DFT results

Be$_{2}$Ge$_{2}$P$_{3}$As (C2) by HSE06 hybrid DFT → lattice parameter along the a axis 11.72 Å, lattice parameter b 5.227 Å, c-axis length 5.233 Å, density ρ 3.833 g/cm3, mean nearest-neighbor separation 2.217 Å, lattice angle β of the conventional cell 116.5 deg
Mg$_{2}$ZnCd$_{3}$Se$_{3}$Te$_{3}$ (Cm) by HSE06 hybrid DFT → lattice parameter along the a axis 7.617 Å, lattice parameter b 13.20 Å, c-axis length 7.654 Å, density ρ 4.900 g/cm3, mean nearest-neighbor separation 2.646 Å, lattice angle β of the conventional cell 109.4 deg
hafnium titanium oxide (Hf$_{3}$TiO$_{8}$) (P$\bar{4}$3m) by r2SCAN meta-GGA → lattice parameter along the a axis 5.048 Å, density ρ 9.182 g/cm3, mean nearest-neighbor separation 1.994 Å
Mg-Zr-Ti compound MgZr$_{2}$Ti (P4/mmm) by r2SCAN meta-GGA → lattice parameter along the a axis 3.039 Å, c-axis length 9.371 Å, density ρ 4.886 g/cm3, mean nearest-neighbor separation 3.013 Å
Mo-Cr compound Mo$_{3}$Cr (Immm), ε$_{biax}$ = -1% in the (001) plane by r2SCAN meta-GGA → lattice parameter along the a axis 3.056 Å, lattice parameter b 4.321 Å, c-axis length 8.781 Å, density ρ 9.735 g/cm3, mean nearest-neighbor separation 2.646 Å, minimum first-shell distance around Mo 2.646 Å
Cu$_{2}$ZnSnS$_{3}$Se (P1), under uniaxial strain of +1% in the [010] direction by r2SCAN meta-GGA → lattice parameter along the a axis 5.459 Å, lattice parameter b 5.540 Å, c-axis length 6.700 Å, density ρ 4.890 g/cm3, mean nearest-neighbor separation 2.337 Å, minimum first-shell distance around Sn 2.448 Å
lead sulfide (F$\bar{4}$3m) by r2SCAN meta-GGA → lattice parameter along the a axis 6.602 Å, density ρ 5.523 g/cm3, mean nearest-neighbor separation 2.859 Å, average distance from Pb to its 4 nearest neighbors 2.859 Å; vs experiment: PbS (cubic, Fm-3m): density = 7.6 g/cm³ (298 K)
In$_{2}$Al$_{2}$As$_{3}$Sb (Amm2) by r2SCAN meta-GGA → lattice parameter along the a axis 4.232 Å, lattice parameter b 8.516 Å, c-axis length 12.03 Å, density ρ 4.827 g/cm3, mean nearest-neighbor separation 2.549 Å
BeSnPAs (I2$_{1}$2$_{1}$2$_{1}$) by r2SCAN meta-GGA → lattice parameter along the a axis 5.507 Å, lattice parameter b 5.510 Å, c-axis length 11.09 Å, density ρ 4.612 g/cm3, mean nearest-neighbor separation 2.305 Å
3R-tungsten disulfide (R3m), under uniaxial strain of -1.6% in the [1$\bar{1}$00] direction by HSE06+D3 → lattice parameter along the a axis 3.110 Å, c-axis length 18.98 Å, density ρ 7.695 g/cm3, mean nearest-neighbor separation 2.378 Å, minimum first-shell distance around S 2.378 Å, largest S–ligand distance in the first coordination shell 2.392 Å; vs experiment: unstrained WS2 (3R, R3m): a = 3.162, c = 18.5 Å, density = 7.73 g/cm³
manganese iron boride (MnFeB$_{2}$) (Amm2) by r2SCAN meta-GGA → lattice parameter along the a axis 2.928 Å, lattice parameter b 2.962 Å, c-axis length 7.657 Å, density ρ 6.621 g/cm3, mean nearest-neighbor separation 1.977 Å, minimum first-shell distance around Fe 2.172 Å
actinium gallium fluoride (AcGaF$_{6}$) (R$\bar{3}$m), P = 12 GPa by HSE06 hybrid DFT → lattice parameter along the a axis 6.935 Å, c-axis length 6.773 Å, density ρ 7.252 g/cm3, mean nearest-neighbor separation 1.942 Å, minimum first-shell distance around Ga 1.854 Å, largest Ga–ligand distance in the first coordination shell 1.854 Å
Mg3Zr (P4/mmm) by r2SCAN meta-GGA → lattice parameter along the a axis 3.194 Å, c-axis length 8.698 Å, density ρ 3.072 g/cm3, mean nearest-neighbor separation 3.127 Å
ZrTi3Si4 (Cm), +1% uniaxial strain along [100] by r2SCAN meta-GGA → lattice parameter along the a axis 7.254 Å, lattice parameter b 7.251 Å, c-axis length 5.089 Å, density ρ 4.611 g/cm3, mean nearest-neighbor separation 2.493 Å, minimum first-shell distance around Zr 2.620 Å
Tl$_{3}$TeCl (C2/m) by r2SCAN+rVV10 → lattice parameter along the a axis 12.10 Å, lattice parameter b 4.404 Å, c-axis length 13.09 Å, density ρ 7.526 g/cm3, mean nearest-neighbor separation 3.129 Å, lattice angle β of the conventional cell 100.9 deg
Ga$_{3}$AlAsSb$_{3}$ (Pmm2), ε$_{biax}$ = -1.2% in the (100) plane by r2SCAN meta-GGA → lattice parameter along the a axis 4.290 Å, lattice parameter b 8.430 Å, c-axis length 5.934 Å, density ρ 5.233 g/cm3, mean nearest-neighbor separation 2.545 Å, minimum first-shell distance around Ga 2.467 Å
rhombohedral BiAlO$_{3}$ (R3c) by r2SCAN meta-GGA → lattice parameter along the a axis 5.372 Å, c-axis length 13.35 Å, density ρ 8.476 g/cm3, mean nearest-neighbor separation 1.956 Å, minimum first-shell distance around O 1.873 Å, largest O–ligand distance in the first coordination shell 1.980 Å; vs experiment: a = 5.375, c = 13.391 Å (powder), density = 8.201 g/cm³ (perovskite, from unit-cell volume)
SnGeSi$_{6}$ (Pmm2) by HSE06 hybrid DFT → lattice parameter along the a axis 3.957 Å, lattice parameter b 3.957 Å, c-axis length 11.25 Å, density ρ 3.393 g/cm3, mean nearest-neighbor separation 2.401 Å, minimum first-shell distance around Ge 2.414 Å
In$_{2}$AlGaAs$_{2}$Sb$_{2}$ (Pm), ε$_{biax}$ = -3% in the (001) plane by r2SCAN meta-GGA → lattice parameter along the a axis 5.931 Å, lattice parameter b 4.192 Å, c-axis length 8.864 Å, density ρ 5.422 g/cm3, mean nearest-neighbor separation 2.550 Å, minimum first-shell distance around In 2.606 Å
AlAsSiS (P3m1) by r2SCAN+D3(BJ) → lattice parameter along the a axis 3.633 Å, c-axis length 7.847 Å, density ρ 3.001 g/cm3, mean nearest-neighbor separation 2.340 Å
SiAsS (P$\bar{1}$) by HSE06+D3 → lattice parameter along the a axis 4.407 Å, lattice parameter b 5.834 Å, c-axis length 6.252 Å, density ρ 3.126 g/cm3, mean nearest-neighbor separation 2.226 Å, minimum first-shell distance around As 2.388 Å
Si$_{4}$GeSn$_{3}$ (Pmm2), ε$_{biax}$ = +0.8% in the (010) plane by r2SCAN meta-GGA → lattice parameter along the a axis 4.203 Å, lattice parameter b 8.218 Å, c-axis length 5.977 Å, density ρ 4.352 g/cm3, mean nearest-neighbor separation 2.499 Å, minimum first-shell distance around Si 2.426 Å
dipotassium ditelluride (P6$_{3}$/mmc) by HSE06 hybrid DFT → lattice parameter along the a axis 5.626 Å, c-axis length 12.48 Å, density ρ 3.237 g/cm3, mean nearest-neighbor separation 3.199 Å; vs experiment: a = 5.654, c = 12.339 Å (diffraction)
InPS$_{3}$Se (P1), under uniaxial strain of -1.5% in the [001] direction by r2SCAN meta-GGA → lattice parameter along the a axis 5.809 Å, lattice parameter b 5.901 Å, c-axis length 6.009 Å, density ρ 3.440 g/cm3, mean nearest-neighbor separation 2.151 Å, minimum first-shell distance around S 2.046 Å